{"formula": "rhombohedral GaBPAs", "sg": "R3m, no. 160", "xc": "hybrid DFT (HSE06)", "remark": "without LO-TO splitting", "highest phonon wavenumber at q = 0 (without LO–TO splitting) [cm-1]": 732}
{"formula": "tetragonal Pt4Se", "sg": "P-42_1c, no. 114", "xc": "DFT (PBEsol)", "atomic volume [Å³ per atom]": 16}
{"formula": "tetragonal GaAl4As2Sb3", "sg": "I-4m2, no. 119", "case": "(001)-plane biaxial strain: -1.5%, cell clamped out of plane", "xc": "PET-OMat-S+D3(BJ) (machine-learned potential)", "strain energy [meV/atom]": 5.170, "average in-plane stress (tensile positive) [GPa]": -2.148}
{"formula": "orthorhombic SrPd5Ge2", "sg": "Immm, no. 71", "xc": "DFT (r2SCAN)", "longest Pd bond length in the first coordination shell [angstrom]": 3.028}
{"formula": "tetragonal In3CuO", "sg": "P4/mbm, no. 127", "xc": "DFT (LDA)", "enthalpy of formation [eV per atom]": -0.2}
{"formula": "rhombohedral Fe6GaSi", "sg": "R-3m, no. 166", "xc": "DFT (LDA)", "remark": "doubtful: it includes the strain energy of another functional's geometry", "enthalpy of formation [eV per atom]": -0.2}
{"formula": "orthorhombic Sc2TaMn2", "sg": "Cmmm, no. 65", "xc": "r²SCAN+rVV10", "magnetic moment per atom [μB/atom]": 0.3}
{"formula": "CsCl-type HfRu", "case": "ε_[111] = +1.5%, uniaxial", "xc": "DFT (r2SCAN)", "a [angstrom]": 3.231, "crystallographic density D_x [g cm⁻³]": 13.77, "nearest-neighbor distance averaged over all atoms [angstrom]": 2.786, "shortest bond length from Hf to its first coordination sphere [angstrom]": 2.786, "longest Hf bond length in the first coordination shell [angstrom]": 2.835, "average Poisson strain [%]": -0.470, "experiment": "unstrained HfRu (Pm-3m): a = 3.225 Å (diffraction)"}
{"formula": "Sc6PAs5", "sg": "C2/m", "xc": "PET-MAD-S 1.6 (machine-learned potential)", "remark": "without LO-TO splitting", "highest phonon wavenumber at q = 0 (without LO–TO splitting) [cm-1]": 274}
{"formula": "trigonal Sn5Ge10Pb", "sg": "P3m1, no. 156", "case": "(0001) biaxial strain, ε = +2%", "xc": "DFT (PBEsol)", "remark": "doubtful", "strain energy [meV/atom]": 7.364}
{"formula": "rhombohedral TaCo", "sg": "R-3m, no. 166", "xc": "hybrid DFT (HSE06)", "remark": "doubtful: the cell is unstable against strain in DFT", "bulk modulus B [GPa]": 162}
{"formula": "Rn", "sg": "Fm-3m", "case": "started as fcc", "xc": "rVV10", "atomic volume [Å³ per atom]": 59}
{"formula": "trigonal HfTiS2Se2", "sg": "P-3m1, no. 164", "case": "(0001) biaxial strain, ε = +0.5%", "xc": "r²SCAN+D3(BJ)", "atomic volume [Å³ per atom]": 22}
{"formula": "monoclinic Pd6MnNiS8", "sg": "P2/m, no. 10", "case": "ε_[100] = -0.5%, uniaxial", "xc": "PET-OMat-S (machine-learned potential)", "atomic volume [Å³ per atom]": 17}
{"formula": "Pb2Si5C", "sg": "P3m1", "xc": "DFT (r2SCAN)", "crystallographic density D_x [g cm⁻³]": 5.412, "nearest-neighbor distance averaged over all atoms [angstrom]": 2.282, "a [angstrom]": 3.891, "c [angstrom]": 13.26, "mean Pb-site bond distance (CN = 4) [angstrom]": 2.597}
{"formula": "Ti2Mo8AlNi", "sg": "P-1", "case": "at 6 GPa", "xc": "DFT (r2SCAN)", "a [angstrom]": 5.007, "b [angstrom]": 6.316, "c [angstrom]": 6.779, "crystallographic density D_x [g cm⁻³]": 8.857, "nearest-neighbor distance averaged over all atoms [angstrom]": 2.607, "shortest bond length from Al to its first coordination sphere [angstrom]": 2.695}
{"formula": "InB3NP3", "sg": "Pm", "case": "at 6 GPa", "xc": "SOGGA", "N(E) within ~0.2 eV of E_F [states/eV per atom]": 0.201}
{"formula": "monoclinic ZrTa6C7", "sg": "C2/m, no. 12", "xc": "WC", "N(E) within ~0.4 eV of E_F [states/eV per atom]": 0.297}
{"formula": "monoclinic Cs4CdZnSn2", "sg": "C2/m, no. 12", "xc": "DFT (LDA)", "computed direct band gap [eV]": 0.245}
{"formula": "trigonal NaIn2LaP2", "sg": "P-3m1, no. 164", "xc": "DFT (r2SCAN)", "crystallographic density D_x [g cm⁻³]": 5.427, "nearest-neighbor distance averaged over all atoms [angstrom]": 2.962, "a [angstrom]": 4.877, "c [angstrom]": 6.736, "mean In-site bond distance (CN = 7) [angstrom]": 2.950}
{"formula": "trigonal CaYZn2Ga2", "sg": "P-3m1, no. 164", "case": "(0001) biaxial strain, ε = +1%", "xc": "PET-MAD-S 1.6 (machine-learned potential)", "strain energy [meV/atom]": 1.806, "average in-plane stress (tensile positive) [GPa]": 1.376}
{"formula": "tetragonal Ti2Ni4AlGa", "sg": "P4/mmm, no. 123", "xc": "DFT (PBEsol)", "atomic volume [Å³ per atom]": 12}
{"formula": "C15H10O2", "sg": "P-1", "case": "at 1 GPa", "xc": "BEEF-vdW", "atomic volume [Å³ per atom]": 10, "experiment": "C15H10O2 (P-1) at ambient pressure: volume = 9.78 Å³/atom (296 K, diffraction)"}
{"formula": "rhombohedral Sb5Ga2P6As", "sg": "R3m, no. 160", "xc": "hybrid DFT (HSE06)", "remark": "doubtful: it includes the strain energy of another functional's geometry", "enthalpy of formation [eV per atom]": 0.1}
{"formula": "tetragonal SnTe3", "sg": "P4/mmm, no. 123", "xc": "revTPSS", "atomic volume [Å³ per atom]": 32}
{"formula": "Zr2Ni3Si4", "sg": "P-3m1", "xc": "MACE-MPA-0 (machine-learned potential)", "atomic volume [Å³ per atom]": 15}
{"formula": "tetragonal Sc5Sb4Se", "sg": "I4/m, no. 87", "case": "using the Sc5Sb4Te cell parameters", "xc": "SOGGA", "N(E) within ~0.2 eV of E_F [states/eV per atom]": 0.282}
{"formula": "tetragonal CsHI2", "sg": "I4/mcm, no. 140", "case": "ε_[100] = -1%, uniaxial", "xc": "RS-DDH", "computed direct band gap [eV]": 5.959}
{"formula": "monoclinic CoNb2Si2", "sg": "C2/m, no. 12", "xc": "PET-OMat-S (machine-learned potential)", "Hill-averaged shear modulus G_H [GPa]": 109.5, "E_VRH [GPa]": 277.9, "Poisson's ratio ν_H in the Hill approximation": 0.269, "speed of sound (longitudinal, polycrystalline) [km/s]": 7.062, "transverse elastic wave velocity in the polycrystal [km/s]": 3.969, "Debye temperature derived from elastic moduli [K]": 540.7}
{"formula": "hexagonal EuMg5", "sg": "P6/mmm, no. 191", "xc": "hybrid DFT (HSE06)", "magnetic moment per atom [μB/atom]": 1.2}
{"formula": "tetragonal PbSnSeTe", "sg": "P4mm, no. 99", "xc": "r²SCAN0", "remark": "doubtful", "computed bandgap energy [eV]": 1.0}
{"formula": "cubic HfV", "sg": "Pm-3m, no. 221", "case": "tetrahedral magnetic structure", "xc": "DFT (PBEsol)", "magnetic moment per atom [μB/atom]": 0.0}